Calculated properties

formula & symmetry & case & theory & remark & result & observed \\
\hline
CoRh & C2/m & - & MACE-MPA-0 (machine-learned potential) & without LO-TO splitting & maximum zone-center phonon frequency (no LO-TO splitting) 247 cm-1 & - \\
SeTeW & P6_3mc & - & PBE+D3(BJ) & - & mean atomic volume 21.9 Å^3/atom & - \\
CNNb2 & P3m1 & neutral interstitial hydrogen (H_i), 36-atom supercell, referenced to the pure elements & DFT (PBE) & - & defect formation energy -0.45 eV & - \\
titanium(IV) oxide & I-42d & - & hybrid DFT (HSE06) & - & calculated VBM–CBM gap 4.87 eV & TiO2 (phase not stated): band gap 3.2 eV (pure) \\
Be2YTaSi2 & P-3m1 & - & PET-OMat-S (machine-learned potential) & - & C44 117.8 GPa & - \\
ordered Ga0.5Al0.5 & - & (10-10) slab, approx. thickness: 8 Å, orientation: {211} (parent cubic basis), substitution: In for outermost Al & DFT (PBEsol) & - & electron work function 4.02 eV & - \\
Ba2Ca5 & C2/m & - & DFT (LDA) & - & D(E) averaged from about 0.2 eV below to about 0.2 eV above E_F 1.211 states/eV per atom & - \\
AlGaIn2N4 & Pm & neutral native gallium interstitial (Ga_i), 32-atom supercell & DFT (PBE) & - & calculated largest gap near E_F 0.831 eV; calculated gap between the highest occupied and lowest unoccupied levels 0.000 eV & - \\
ordered GeSe0.5S1.5 & P1 & - & MACE-MPA-0 (machine-learned potential) & doubtful: it relaxed to a cell whose proportions differ from the given one's by over 8% & mean atomic volume 29.5 Å^3/atom & - \\
Ge2Ni2PdPtSi2 & Pm & - & SCAN & doubtful: it includes the strain energy of another functional's geometry & enthalpy of mixing ΔH_mix from the Pm end members PtPdNi2Si4 and PtPdNi2Ge4 24.71 meV atom⁻¹ & - \\
BaPbSSe & R3m & (11-20) surface, 6.8 Å thick layer & WC & - & EA 2.57 eV & - \\
CsF6SnTl & P3m1 & - & DFT (r2SCAN) & - & average high-frequency dielectric constant 2.229; n_avg (long-wavelength limit, mean over directions) 1.493; refractive index difference n_e − n_o -0.061 & - \\
HfTi3Si8 & Amm2 & - & DFT (LDA) & doubtful: it includes the strain energy of another functional's geometry & formation energy -0.64 eV per atom & - \\
hafnium germanate & Cmmm & nitrogen substituting for oxygen (NO) (next to 1 Ge and 2 Hf), with 6.25% nitrogen & DFT (PBE) & - & net magnetic moment of the simulation cell (spin only) 1 μ_B; largest single-site spin moment (m_max) 0.527 μ_B & - \\
O5SnW & Cm & indium substituting for tin (InSn) (site 2 of 3), 1 in every 6 substituted & DFT (r2SCAN) & - & net magnetic moment of the simulation cell (spin only) 1 μ_B; largest single-site spin moment (m_max) 0.827 μ_B & - \\
fluorite-type magnesium difluoride & - & - & AM05 & - & mean atomic volume 10.1 Å^3/atom & MgF2 (P42/mnm): volume 10.88 Å³/atom (diffraction) \\
BGe2V & P3m1 & - & PET-MAD-S 1.6 (machine-learned potential) & - & formation energy 0.40 eV per atom & - \\
In3GaN4 & Pm-3m & - & DFT (PBEsol) & - & mean atomic volume 11.9 Å^3/atom & - \\
elemental sulfur & P3_121 & substitutional bromine (BrS), 1-in-24 doping, with +1.5% equibiaxial strain parallel to (0001) & revPBE & - & calculated largest gap near E_F 0.969 eV; calculated gap between the highest occupied and lowest unoccupied levels 0.433 eV & undoped S (Fddd): band gap 2.6 eV (300 K) \\
ordered CdSe0.5Te0.5 & P3m1 & (11-20) surface, 4.4 Å thick layer & DFT (LDA) & - & specific surface energy 0.34 J/m² & - \\
HgSSeZn & P3m1 & (11-20) surface, 8.1 Å thick layer & WC & - & EA 4.47 eV & - \\
Se4TaV & Cmmm & (100) surface, 8.7 Å thick layer & WC & doubtful: it includes the strain energy of another functional's geometry & specific surface energy 0.38 J/m² & - \\
C3Ge3Si2 & P3m1 & neutral interstitial oxygen (O_i), 32-atom supercell & GFN1-xTB (tight binding) & - & D(E) averaged from about 0.4 eV below to about 0.4 eV above E_F 0.121 states/eV per atom & - \\
In2SeS & P3m1 & sheet, 3 layers & PBE+D3(BJ) & - & cleavage energy 0.31 J/m² & - \\
tin(IV) oxide & P3_221 & (0001) surface, 14.6 Å thick layer & DFT (r2SCAN) & - & VBM depth below vacuum 7.68 eV & SnO2 (P42/mnm): ionisation energy 7.9 eV \\
ordered Hf0.5Zr0.5N & Pm & neutral hafnium monovacancy (VHf) (site 3 of 3), 24-atom supercell & DFT (r2SCAN) & - & D(E) averaged from about 0.4 eV below to about 0.4 eV above E_F 0.253 states/eV per atom & - \\
AsNbPTa & Imm2 & - & r2SCAN+SOC & - & D(E) averaged from about 0.4 eV below to about 0.4 eV above E_F 0.203 states/eV per atom & - \\
ordered W0.5Mo0.5O3 & Pmc2_1 & ultrathin sheet, 2-layer & LAK & - & effective mass of electrons 0.53 m0 & - \\
AlN6Sc3Y2 & C2/m & - & DFT (PBE) & - & unit-cell edge length a 5.673 Å; lattice constant b 9.706 Å; c-axis lattice parameter 5.647 Å & - \\
PtSn4 & Ccce & (110) surface, 8.3 Å film & PW91 & - & D(E) averaged from about 0.2 eV below to about 0.2 eV above E_F 0.453 states/eV per atom & - \\
Cl4H2Mg3 & - & (100) slab, film thickness ~7 Å, plane indexed on the ordered lattice & HSE06@PBE & - & calculated lowest direct bandgap 5.682 eV & - \\
CuAg3I4 & P-43m & - & DFT (PBEsol) & - & calculated VBM–CBM gap 1.06 eV & - \\